First-principles data

When LaNiSn2 [Cmcm] is calculated with MACE-MPA-0 (machine-learned potential), the volume is 23.9 Å³ per atom. When La3N6Ni2 [I4/mmm] (keeping the La3Ni2O6 lattice) is calculated with PBEsol+DMFT, the largest lasting moment of a d shell in the paramagnet is 0.056 μB, the largest instantaneous moment of a d shell is 0.944 μB and the mass enhancement of the quasiparticles is 1.042. We ran hybrid DFT (HSE06) on AgV7 [Im-3m] and found that its lowest optical phonon at the zone centre (negative if imaginary) is 84.99 cm⁻¹. We ran MACE-MPA-0+D3(BJ) (machine-learned potential) on C5H5N3O [P-1] (at 2 GPa) and found that its volume is 9.0 Å³ per atom. In the lab, C5H5N3O (P-1) at ambient pressure shows a volume of 9.62 Å³/atom (122 K, diffraction). We ran r2SCAN+rVV10 on AlB2-type B2Ta and found that its elastic constant C13 is 213.4 GPa, its elastic constant C33 is 466.0 GPa, its elastic constant C44 is 227.3 GPa, its Poisson's ratio (Hill average) is 0.231, its longitudinal speed of sound in a polycrystal is 6.973 km/s and its transverse speed of sound in a polycrystal is 4.125 km/s. We ran DFT (r2SCAN) on Co3MnPd [Imm2] (remark: doubtful: the result may owe much to the strain of another method's geometry) and found that its magnetic moment is 1.79 μB per atom. We ran PET-OMAD-S (machine-learned potential) on wurtzite CdS (-0.5% [1-100] uniaxial strain) and found that its energy relative to the unstrained cell is 0.093 meV/atom and its uniaxial stress, positive in tension is -0.234 GPa. When Pd2Sn [P6_3/mmc] is calculated with PET-OMat-S (machine-learned potential), the shear modulus (Hill average) is 27.48 GPa, the Young's modulus (Hill average) is 77.23 GPa, the elastic constant C11 is 191.7 GPa, the elastic constant C12 is 146.0 GPa, the elastic constant C13 is 84.51 GPa and the elastic constant C33 is 209.8 GPa.